Calculated properties

Measurements on unstrained MgH2O2 (P-3m1) find a volume of 8.15 Å³/atom (diffraction). brucite MgH$_2$O$_2$ (-1% uniaxial strain along [11-20]) was studied in PBE+rVV10L, where its atomic volume equals 8.0 Å^3/atom. Within PBE, ordered AlAs$_{0.5}$Sb$_{0.5}$ (P$\bar{4}$m2) is found to have an atomic volume of 27.1 Å^3/atom.